Q: What does MACE-MPA-0 (machine-learned potential) give for AuCuFe2Bi2 (P-4m2) (remark: doubtful: it relaxed to a cell whose proportions differ from the given one's by over 8%)?
A: The GH is 21.34 GPa, the VRH-averaged elastic modulus E is 58.55 GPa, the elastic stiffness constant C11 is 85.57 GPa, the elastic stiffness constant C12 is 72.64 GPa, the elastic stiffness constant C13 is 65.46 GPa and the elastic stiffness constant C33 is 109.6 GPa.

Q: What does PW91 give for a nanosheet of CdPb5O6 (cadmium lead oxide) (in-plane uniaxial ε = +1%, ⊥ shortest lattice translation) (remark: doubtful)?
A: The ionisation energy is 4.61 eV.

Task: estimate the rev-vdW-DF2 result for ordered TiS0.75Se1.25 (P3m1, trigonal).
Answer: average volume per atom 20.5 A^3/atom

Task: estimate the rev-vdW-DF2 result for InB3N4 (C2/m, monoclinic).
Answer: ΔHf -0.64 eV atom⁻¹

Q: What does PBEsol give for Co3NiSi8 (cobalt nickel silicide) (Cmmm, orthorhombic)?
A: The average volume per atom is 12.6 A^3/atom.

Task: estimate the SCAN result for Sr2ZrRuO6 (strontium zirconium ruthenium oxide) (I4/m, tetragonal).
Answer: calculated electronic band gap 0.00 eV

Task: estimate the PBE result for ordered Mg0.2Cd0.4Zn0.4O (C2/m, monoclinic) (ε = -2.25% along [100], all other strain components zero) (remark: doubtful).
Answer: directional harmonic mean hole mass ⟨1/mh*⟩⁻¹ 1.245 m_e

Task: estimate the LDA result for Ge5Si2C (P3m1, trigonal) (ε = +3% along [11-20], all other strain components zero).
Answer: calculated electronic band gap 0.00 eV

Q: What does rev-vdW-DF2 give for ZrPdS4 (zirconium palladium sulfide) (P2/m, monoclinic)?
A: The ΔHf is -0.93 eV atom⁻¹.

Q: What does PBE give for Fe23B3C3 (R3m, rhombohedral)?
A: The average volume per atom is 10.1 A^3/atom.

Q: What does HSE06@PBE give for alpha-SnCsI3 (+1.2% uniaxial deformation along [111])?
A: The calculated electronic band gap is 0.83 eV.

Task: estimate the EAM (force field) result for Fe6PtCo intermetallic (P4/mmm, tetragonal) (+1.5% (110) biaxial strain).
Answer: E_strained − E_unstrained 3.396 meV per atom and avg. in-plane stress (+ = tension) 3.164 GPa

Q: What does r2SCAN give for zincblende InP (F-43m, cubic)?
A: The average volume per atom is 25.7 A^3/atom.
Experiment gives InP (F-43m) a volume of 25.27 Å³/atom (diffraction).

Task: estimate the r2SCAN+rVV10 result for PbCdS2 (lead cadmium sulfide) (Cm, monoclinic) (at 1.5 GPa).
Answer: a 11.57 angstrom, unit cell dimension b 3.887 angstrom, c-axis lattice parameter 4.077 angstrom, mass per unit volume 6.950 g/cc, mean nearest-neighbour distance 2.671 angstrom and shortest Pb nearest-neighbour distance 2.825 angstrom

Task: estimate the PBEsol result for baddeleyite TiO2 ((010) biaxial strain, ε∥ = -1.5%, ε⊥ = 0) (remark: doubtful).
Answer: directional harmonic mean hole mass ⟨1/mh*⟩⁻¹ 1.321 m_e
Experiment gives unstrained TiO2 (anatase, I41/amd) a hole mass of 0.8 m_e.

Q: What does WC give for ScNi2 intermetallic (Fd-3m, cubic)?
A: The density of states N(E) averaged over approximately EF ± 0.2 eV is 0.715 states/eV per atom.